Simulation summary

| compound | space group | system | theory | remark | VBM depth below vacuum [eV] | experiment |
|---|---|---|---|---|---|---|
| (100) MgGaNO surface | Pca2₁, No. 29 | 11.2 Å thin film | r²SCAN+SOC | - | 5.18 | - |
| (110) Cs₂SiH₆ surface | Fm3̄m, No. 225 | 8.9 Å thin film | DFT (r2SCAN) | - | 4.45 | - |
| LiCaCoH6 | F-43m | (110) surface, 4.7 Å film | vdW-DF-C09 | - | 4.51 | - |
| (112̄0) In₄AlN₂As₃ surface | R3m, No. 160 | 3.9 Å thin film | HSE12 | doubtful: this k-mesh is coarse for a metal | 5.92 | - |
| (100) Sr₂AlBiO₆ surface | I4/m, No. 87 | 8.3 Å thin film | EV93 | - | 5.11 | - |
| LaH2Cl | - | neutral Cl vacancy in a sheet, 72-atom cell | DFT (PBEsol) | doubtful | 4.16 | - |
| (111) vacancy-ordered double perovskite Rb₂PdI₆ surface | - | 6.4 Å thin film | BLYP | - | 5.46 | - |
| Mg2La2Sb2N | I4/mmm | (100) surface, 9.1 Å film | hybrid DFT (HSE06) | - | 3.44 | - |
| BaSrCdAs2 | Cmc21 | (100) surface, 9.0 Å film | hybrid DFT (HSE06) | - | 3.89 | - |
| (100) Fr₂MoOCl₅ surface | I4mm, No. 107 | 7.3 Å thin film | HSEsol | - | 6.68 | - |
| LiFeAl2O6 | C2/m | (010) surface, 8.4 Å film | DFT (r2SCAN) | not the ground state | 6.67 | - |
| (100) KBa₂BiO₅ surface | Immm, No. 71 | 8.6 Å thin film | DFT (PBEsol) | - | 4.13 | - |
| HfSeTe | - | 2D form | TASK | - | 5.03 | - |
| (001) K₂VBr₆ surface | C2/m, No. 12 | 11.8 Å thin film | r²SCAN+D3(BJ)-ATM | - | 6.10 | - |
| CsRb4Br5 | Immm | (001) surface, 12.2 Å film | DFT-LDA | - | 5.55 | - |
| Bi2S2Se | Immm | (010) surface, 13.8 Å film | revTPSS | - | 5.33 | - |
| α-V2O5 | Pmmn | (100) surface, 5.3 Å film | DFT (PBEsol) | - | 8.29 | - |
| (010) ScBiS₂ surface | C2/c, No. 15 | 5.5 Å thin film | hybrid DFT (HSE06) | - | 4.77 | - |
| corundum-type Ti2O3 | R-3c | (11-20) surface, 10.1 Å film | DFT (r2SCAN) | - | 3.81 | - |
| (112̄0) ordered Sc₀.₅Al₀.₅N surface | P3m1, No. 156 | 6.6 Å thin film | HSE12 | - | 5.38 | - |
| (010) CuGa₂AsSe₂ surface | Cmc2₁, No. 36 | 10.3 Å thin film | hybrid DFT (HSE06) | - | 5.41 | - |
| (010) B₅PAs₂Sb₂ surface | Imm2, No. 44 | 6.9 Å thin film | DFT (r2SCAN) | - | 4.94 | - |
| (010) HfGeN₂O surface | Cc, No. 9 | 9.3 Å thin film | DFT (r2SCAN) | doubtful: the cells may differ in a second way, such as a distortion that only some of them made, so their differences needn't come from the stated change | 4.62 | - |
| Ta2SnO6 | C2/m | (110) surface, 14.1 Å film | r²SCAN+rVV10 | - | 5.72 | - |
| Sr2CaBN3 | P4/mmm | (110) surface, 5.2 Å film | DFT (PBEsol) | - | 2.83 | - |
| (100) PbO₂ surface | Pnma, No. 62 | 12.2 Å thin film | hybrid DFT (HSE06) | doubtful: this k-mesh is coarse for a metal | 7.82 | - |
| (110) RbKNaSb surface | F4̄3m, No. 216 | 5.8 Å thin film | hybrid DFT (HSE06) | - | 2.10 | - |
| Sn₂S₃ | P2₁/m, No. 11 | 2D form, 2 layers thick | BEEF-vdW | - | 5.91 | Sn2S3 (Pnma): ionisation energy = 4.66 eV (single crystal, XPS valence band edge and secondary electron cutoff) |
| (100) Li₂MnTeO₆ surface | C2, No. 5 | 9.5 Å thin film | DFT (PBEsol) | - | 6.09 | - |
| (110) MgSO₄ surface | I4₁/amd, No. 141 | 9.3 Å thin film | hybrid DFT (HSE06) | - | 9.24 | - |
| (001) KTlCdSnTe₄ surface | I222, No. 23 | 12.7 Å thin film | MS1 | - | 5.58 | - |
| (001) Ba₃Si₂As₄ surface | C2/c, No. 15 | 6.5 Å thin film | HISS+SOC | - | 4.11 | - |